| crystal | space group | case | method | remark | result | lab value |
|---|---|---|---|---|---|---|
| Ga<sub>2</sub>PAs | P-1 | - | HSE | - | theoretical band gap 0.00 eV | Ga2PAs (alloy, F-43m): band gap 2.0 eV (300 K) |
| Pt<sub>2</sub>CoRu<sub>5</sub>Al<sub>8</sub> | I4/mmm | - | PET-OMat-S (machine-learned potential) | - | atomic volume 13.6 Å³/atom | - |
| HgGaSbTe | R3m | (11-20) slab, thickness t = 6.6 Å | r²SCAN+D3(BJ) | - | theoretical band gap 0.51 eV | - |
| LaNi<sub>2</sub>Al<sub>5</sub> | Immm | point defect Cu<sub>Ni</sub>, 1 out of 8 | MACE-MPA-0 (machine-learned potential) | - | substitution energy E<sub>sub</sub> 0.78 eV | - |
| BiSnO<sub>2</sub>Br | Fmm2 | - | MACE-MPA-0 (machine-learned potential) | - | bulk modulus 49 GPa | - |
| Co<sub>5</sub>Ag<sub>3</sub> | P3m1 | point defect Au<sub>Ag</sub> (site 2 of 3), with 16.7% gold | r²SCAN | - | density of states within about 0.4 eV of the Fermi energy 0.721 states/eV per atom; degree of spin polarisation around E<sub>F</sub> -64.41 %; M<sub>tot</sub> per cell 18.91 μB; largest atomic spin magnetic moment 2.071 μB | - |
| NaBaHgBi | F-43m | - | GGA-PBEsol | - | bulk modulus 28 GPa | - |
| Si2S3 | R-3 | - | HSE | doubtful: it includes the strain energy of another functional's geometry | formation energy per atom -0.20 eV per atom | - |
| Ba<sub>8</sub>ZnGa<sub>2</sub> | C2/m | (110) slab, thickness t = 11.0 Å | v2-sregTM | - | electron work function 2.33 eV | - |
| KNaGdTaO5 | P4/nmm | - | MACE-MPA-0 (machine-learned potential) | - | formation energy per atom -2.89 eV per atom | - |
| FrAuI2Cl | I4/mmm | - | HSE | - | theoretical E<sub>g</sub> (direct) 1.351 eV | - |
| CuBiO2 | C2/m | (010) surface, 9.0 Å film | AM05 | doubtful: it includes the strain energy of another functional's geometry | specific surface energy 0.43 J m⁻² | - |
| Ru<sub>2</sub>RhAl<sub>3</sub> | P4/mmm | (110) slab, thickness t = 8.4 Å | GGA-PBEsol | - | specific surface energy 2.47 J m⁻² | - |
| Nb<sub>6</sub>C<sub>3</sub>N | R3 | point defect V<sub>C</sub><sup>×</sup> (site 2 of 3), supercell of 40 atoms | r²SCAN+D3(BJ) | - | density of states within about 0.4 eV of the Fermi energy 0.402 states/eV per atom | - |
| PbB<sub>2</sub>O<sub>3</sub>F<sub>2</sub> | P31m | - | rev-vdW-DF2 | - | theoretical largest E<sub>g</sub> near the Fermi energy 5.301 eV; theoretical energy gap between occupied and unoccupied states 5.301 eV | - |
| Y3IrPd2Al3 | P31m | - | rev-vdW-DF2 | - | density of states within about 0.4 eV of the Fermi energy 0.691 states/eV per atom | - |